DFT results

When BaSrGe [F$\bar{4}$3m] (on the lattice of BaSrSi) is calculated with DFT-PBEsol (remark: doubtful: the gap is so narrow that the bands may be crossed or inverted), the computed minimum direct band gap is 0.048 eV.

We ran PBEsol+D3(BJ) on CuPt-ordered In$_{0.5}$Ga$_{0.5}$P [R3m] (+3% biaxial strain in the (10-10) plane, other dimensions held) and found that its computed minimum direct band gap is 0.271 eV. Measurements on unstrained In0.5Ga0.5P (CuPt-ordered, R3m) find a band gap of 1.8 eV (298 K, spontaneously ordered sample, approximate value).

When BaNiO3 [P63mc] (+2.4% uniaxial strain along [1-100], other dimensions held) is calculated with MVS (remark: doubtful: the cells may differ in a second way, such as a distortion that only some of them made, so their differences needn't come from the stated change), the computed minimum direct band gap is 1.326 eV.

We ran GW (G₀W₀@r2SCAN) on magnesium cyanamide [R$\bar{3}$m] (+2.25% shear strain between [11-20] and [1-100]) and found that its computed minimum direct band gap is 6.837 eV.

We ran HISS on ScZnRhO$_{4}$ [Imma] (+0.75% biaxial strain in the (100) plane) and found that its computed minimum direct band gap is 3.696 eV.

When hafnium disulfide [R$\bar{3}$m] (+0.5% uniaxial strain along [0001]) is calculated with revTPSS, the computed minimum direct band gap is 2.090 eV.

We ran DFT-PBEsol on ceria (CeO2) [Fm-3m] and found that its computed minimum direct band gap is 2.053 eV. As measured, CeO2 (Fm-3m) has a smallest direct gap of 3.27 eV (cubic fluorite, powder, UV-vis absorption).

We ran HISS on In$_{3}$Ga$_{2}$AlSb$_{6}$ [P$\bar{4}$m2] and found that its computed minimum direct band gap is 0.919 eV.

When MgHgSi$_{2}$Sb$_{4}$ [I$\bar{4}$] is calculated with TASK, the computed minimum direct band gap is 0.901 eV.

We ran DFT-HSE06 on Na$_{2}$LaTlI$_{6}$ [R3] and found that its computed minimum direct band gap is 4.058 eV.

We ran evGW0@PBEsol on CaSnSeO$_{6}$ [P312] and found that its computed minimum direct band gap is 5.139 eV.

When Al$_{4}$PAs$_{2}$Sb [I$\bar{4}$2m] (+2% uniaxial strain along [100]) is calculated with DFT-HSE06, the computed minimum direct band gap is 1.754 eV, the strain energy is 2.314 meV per atom and the uniaxial stress σ (positive in tension) is 1.637 GPa.